Computed values

With PBEsol, we obtain for NbV₂TiSi₈ (space group Pmm2) (+2% biaxial strain in the (001) plane, other dimensions held) a mean density of states in a window of roughly ±0.4 eV centred on E_F of 0.567 states/eV per atom.

Calculations on Na₃AsS₄ (space group P4̄2₁c) (on the lattice of Na3AsSe4) with PBE yield a hole conductivity effective mass (directional harmonic mean) of 1.275 m0.

Calculations on Al₈Te₃Se₃S₂ (space group P3m1) with MACE-MPA-0+D3(BJ) (machine-learned potential) yield a VRH shear modulus G of 14.29 GPa, a Hill-averaged Young's modulus of 36.79 GPa, a stiffness matrix element C11 of 64.66 GPa, a stiffness matrix element C12 of 22.65 GPa, a stiffness matrix element C13 of 17.22 GPa and a stiffness matrix element C33 of 32.56 GPa.

With PW91, we obtain for Nb₃Hf₅C₈ (space group P4mm) a calculated energy band gap of 0.00 eV.

Calculations on Nb2CN (space group R-3m) (-0.8% uniaxial strain along [0001]) with PET-MAD-S 1.6 (machine-learned potential) (remark: without LO-TO splitting) yield a top zone-centre optical mode of 617 cm⁻¹.

With rigid-ion Morse (force field), we obtain for ZrTi3O8 (space group C222) (+2.4% shear strain between [100] and [010]) a strain energy E_s of 1.313 meV per atom and a shear component of the stress tensor of 1.414 GPa.

Calculations on a 2D form of BN (+3% biaxial strain in its plane) with PBE yield an ionization potential (IP) of 5.94 eV.

With PBE, we obtain for Pd6Ge2Si (space group P-6) (+0.75% shear strain between [0001] and [11-20]) a mean density of states in a window of roughly ±0.2 eV centred on E_F of 0.225 states/eV per atom, a strain energy E_s of 0.173 meV per atom and a shear component of the stress tensor of 0.575 GPa.

Calculations on SnPd (space group Pnma) with RPBE yield a cell volume per atom of 20.7 Å^3/atom. In the lab, it shows a volume of 18.74 Å³/atom (diffraction).

Calculations on Sc₂YN₃ (space group P3̄m1) with PET-OMat-S+D3(BJ) (machine-learned potential) yield a VRH shear modulus G of 143.2 GPa, a Hill-averaged Young's modulus of 341.8 GPa, a stiffness matrix element C11 of 371.8 GPa, a stiffness matrix element C12 of 93.85 GPa, a stiffness matrix element C13 of 88.72 GPa and a stiffness matrix element C33 of 387.0 GPa.

With r2SCAN, we obtain for Cu₂OSe (space group C2) (remark: doubtful: it includes the strain energy of another functional's geometry) a formation enthalpy of -0.33 eV per atom.

With rSCAN, we obtain for AlGa₂As₃ (space group P3m1) a CBM effective mass of 0.08 m0.